Simulation summary

inverse Heusler Fe2CoSi (F-43m)
functional: r2SCANh
cell parameter a: 5.579 Å
measured: a = 5.64 Å (polycrystal, 295 K, powder X-ray diffraction)

YAG (Y3Al5O12) (Ia-3d)
functional: BEEF-vdW
cell parameter a: 12.135 Å
measured: a = 12 Å (cubic)

tungsten(IV) chloride (WCl<sub>4</sub>) (C2/m)
functional: DFT (LDA)
cell parameter a: 11.347 Å
cell length b: 6.343 Å
cell parameter along the c axis: 7.942 Å
lattice angle β: 131.65 °
measured: a = 11.782, b = 6.475, c = 8.062 Å (single crystal, single-crystal X-ray diffraction, on the paper's own axes)

magnesium chromite (MgCr<sub>2</sub>O<sub>4</sub>) (Cmcm)
functional: r2SCAN+D3
cell parameter a: 2.832 Å
cell length b: 9.458 Å
cell parameter along the c axis: 9.640 Å
measured: a = 2.851, b = 9.489, c = 9.679 Å (powder, X-ray diffraction, on the paper's own axes)

A15 trichromium silicide
functional: DFT (r2SCAN)
cell parameter a: 4.507 Å
measured: a = 4.56 Å (cubic)

layered LiVO<sub>2</sub>
functional: BLYP
cell parameter a: 2.911 Å
cell parameter along the c axis: 14.966 Å
measured: a = 2.83, c = 14.87 Å (298 K)

Pb2Nb2O3(SeO3)4 (C2/c)
functional: BLYP
cell parameter a: 27.340 Å
cell length b: 7.344 Å
cell parameter along the c axis: 7.972 Å
lattice angle β: 94.23 °

C15 YFe<sub>2</sub> (Fd-3m)
functional: HSE06+D3
cell parameter a: 7.403 Å
measured: a = 7.357 Å (C15 cubic Laves phase, 300 K, powder XRD)

Ag8SnSe6 (Pmn21)
functional: LAK
remark: it relaxed far from the starting structure
cell parameter a: 8.272 Å
cell length b: 8.101 Å
cell parameter along the c axis: 11.366 Å
measured: a = 7.917, b = 7.822, c = 11.045 Å (on the paper's own axes)

orthorhombic CsPbBr3 (Pnma)
functional: DFT-PBE
cell parameter a: 8.530 Å
cell length b: 11.894 Å
cell parameter along the c axis: 8.262 Å
measured: a = 5.874 Å (perovskite, on the paper's own axes)

RhSi (P21/c)
functional: rVV10
cell parameter a: 4.631 Å
cell length b: 4.619 Å
cell parameter along the c axis: 5.681 Å
lattice angle β: 114.40 °
measured: a = 4.588, b = 4.568, c = 5.535 Å (on the paper's own axes)

cesium mercury selenide (Cs<sub>2</sub>HgSe<sub>2</sub>) (Pbam)
functional: RPBE
cell parameter a: 8.982 Å
cell length b: 10.864 Å
cell parameter along the c axis: 5.084 Å
measured: a = 8.185, b = 10.33, c = 4.711 Å (single crystal, 100 K, single-crystal X-ray diffraction, on the paper's own axes)

ordoñezite (zinc antimonate)
functional: PBE0
cell parameter a: 4.681 Å
cell parameter along the c axis: 9.265 Å
measured: a = 4.653, c = 9.28 Å (single crystal, X-ray diffraction)

ilmenite NiTiO3 (R-3)
functional: rev-vdW-DF2
cell parameter a: 5.039 Å
cell parameter along the c axis: 13.677 Å
measured: a = 5.032, c = 13.792 Å (ilmenite)

silver orthovanadate (Ag<sub>3</sub>VO<sub>4</sub>) (C2/c)
functional: HSE06+D3
cell parameter a: 10.078 Å
cell length b: 4.965 Å
cell parameter along the c axis: 10.144 Å
lattice angle β: 115.79 °
measured: a = 10.188, b = 4.975, c = 10.201 Å (single crystal, 153 K, single-crystal X-ray diffraction, on the paper's own axes)

half-Heusler TiCoSn
functional: DFT-PBE
cell parameter a: 5.953 Å
measured: a = 6.009 Å (diffraction)

rock-salt SrO (Fm-3m)
functional: optB88-vdW
cell parameter a: 5.165 Å
measured: a = 5.15 Å (rock salt)

C15 ZrZn<sub>2</sub> (Fd-3m)
functional: HSEsol
cell parameter a: 7.322 Å
measured: a = 7.397 Å (diffraction)

lutetium nickel carbide (LuNiC<sub>2</sub>) (Amm2)
functional: rev-vdW-DF2
cell parameter a: 3.440 Å
cell length b: 4.474 Å
cell parameter along the c axis: 5.942 Å
measured: a = 3.45, b = 4.479, c = 5.986 Å (295 K, powder X-ray diffraction, on the paper's own axes)

spinel ZFO
functional: vdW-DF2
cell parameter a: 8.645 Å
measured: a = 8.434 Å (spinel, powder, quenched from 1200 C, in ZnO/ZnFe2O4 mixture from natural sphalerite, XRD Rietveld)

hexagonal Laves phase NbFe<sub>2</sub>
functional: vdW-DF2
cell parameter a: 4.884 Å
cell parameter along the c axis: 8.076 Å
measured: a = 4.82, c = 7.87 Å (MgZn2 type (C14))

rubidium lead bromide (RbPb<sub>2</sub>Br<sub>5</sub>) (I4/mcm)
functional: r2SCAN+D3
cell parameter a: 8.416 Å
cell parameter along the c axis: 14.500 Å
measured: a = 8.43, c = 14.5 Å (K3_4)

chalcopyrite CdSnAs2 (I-42d)
functional: DFT-PBE
cell parameter a: 6.216 Å
cell parameter along the c axis: 12.187 Å
measured: a = 6.093, c = 11.936 Å (chalcopyrite, 300 K)

PbBrF (P4/nmm)
functional: HSEsol
cell parameter a: 4.136 Å
cell parameter along the c axis: 7.569 Å
measured: a = 4.188, c = 7.605 Å (tetragonal)

farringtonite tribasic magnesium phosphate (P2<sub>1</sub>/c)
functional: revPBE
cell parameter a: 5.152 Å
cell length b: 8.449 Å
cell parameter along the c axis: 9.041 Å
lattice angle β: 120.06 °
measured: a = 5.079 Å (298 K, powder XRD, on the paper's own axes)

paramelaconite (Cu<sub>4</sub>O<sub>3</sub>)
functional: r2SCAN0
cell parameter a: 5.777 Å
cell parameter along the c axis: 9.855 Å
measured: a = 5.84, c = 9.93 Å (paramelaconite, tetragonal)

hexagonal hafnium diboride
functional: PBE0
cell parameter a: 3.134 Å
cell parameter along the c axis: 3.477 Å
measured: a = 3.141 Å (hexagonal)

B33 ZrNi (Cmcm)
functional: DFT (r2SCAN)
cell parameter a: 3.266 Å
cell length b: 10.022 Å
cell parameter along the c axis: 4.044 Å
measured: a = 3.262, b = 9.972, c = 4.103 Å (orthorhombic Cmcm, 300 K, powder XRD, on the paper's own axes)

K2SiO3 (P21/c)
functional: r2SCAN+D4
cell parameter a: 6.246 Å
cell length b: 12.706 Å
cell parameter along the c axis: 15.694 Å
lattice angle β: 107.39 °

CdSb-type zinc monoantimonide
functional: revPBE+D3
cell parameter a: 6.129 Å
cell length b: 7.642 Å
cell parameter along the c axis: 7.993 Å
measured: a = 6.162 Å (orthorhombic ZnSb, single crystal, 9 K, single-crystal XRD, on the paper's own axes)

Sr-åkermanite (distrontium magnesium disilicate) (P-42<sub>1</sub>m)
functional: PBE+D3
cell parameter a: 8.025 Å
cell parameter along the c axis: 5.172 Å
measured: a = 8.01, c = 5.164 Å (powder X-ray diffraction)

alpha-pentatantalum trisilicide
functional: BEEF-vdW
cell parameter a: 6.550 Å
cell parameter along the c axis: 11.931 Å
measured: a = 9.86, c = 5.05 Å (tetragonal)